intermetallic AuInSn in F-43m by r2SCAN meta-GGA => energy of formation -0.19 eV per atom
Zr₅Si₂P₂ in Cmce by r2SCAN meta-GGA => energy of formation -1.22 eV per atom
intermetallic Sc₂AuGa in Fm-3m by r2SCAN meta-GGA => energy of formation -0.75 eV per atom
WPt4 in I4/m by r2SCAN meta-GGA => energy of formation -0.28 eV per atom
yttrium rhodium telluride (Y₉RhTe₈) in R-3 by r²SCAN+rVV10 => energy of formation -1.52 eV per atom
lutetium tritelluride in P-1 by r²SCAN+D4 => energy of formation -0.86 eV per atom
intermetallic Y₂MgCo₂ in Immm by r2SCAN meta-GGA => energy of formation -0.06 eV per atom
CaPbBi₂Mn₄Al₂O₁₆ in Pm by r²SCAN+rVV10 => energy of formation -2.24 eV per atom
Zr₂N₂Te in C2/c by r2SCAN meta-GGA => energy of formation -1.64 eV per atom
thorium magnesium carbide (Th₂Mg₂C₃) in I2₁3 by r²SCAN+rVV10 => energy of formation 0.01 eV per atom
BaLaCuTiO₆ in P4/mmm by r2SCAN meta-GGA => energy of formation -2.82 eV per atom
Rb6Mg2O5 in P42/mnm by HSE06 hybrid DFT => energy of formation -1.42 eV per atom
praseodymium protactinium oxide (PrPaO₄) in R-3m by r2SCAN meta-GGA => energy of formation -3.96 eV per atom
lithium copper oxide (Li₃CuO₂) in I-42d by r2SCAN meta-GGA => energy of formation -1.44 eV per atom
BaNiP2O7 in P-1 by r²SCAN+U => energy of formation -2.62 eV per atom
intermetallic Sr₂LaPt₂ in R-3 by r2SCAN meta-GGA => energy of formation -0.90 eV per atom
Al₃O₃N in R-3m by r2SCAN meta-GGA => energy of formation -2.79 eV per atom
hafnium tantalum oxide (HfTa₂O₇) in Ima2 by r2SCAN meta-GGA => energy of formation -3.27 eV per atom
strontium bismuth oxide (SrBiO₃) in C2/m by r2SCAN meta-GGA => energy of formation -1.98 eV per atom
perovskite CdVO₃ by r²SCAN+U => energy of formation -2.02 eV per atom
intermetallic Y₃Pd₄ in R-3 by r2SCAN meta-GGA => energy of formation -0.93 eV per atom [lab value: formation enthalpy = -650 kJ/mol (give or take 0.038, by direct-synthesis calorimetry)]
gadolinium iridium telluride (Gd₃IrTe₂) in I4/mmm by r²SCAN+rVV10 => energy of formation -1.28 eV per atom
yttrium protactinium oxide (YPaO₄) in C2/m by r2SCAN meta-GGA => energy of formation -4.01 eV per atom
GdBi₁₇Te₁₇Se₁₈S in Cm by r²SCAN+rVV10 => energy of formation -0.35 eV per atom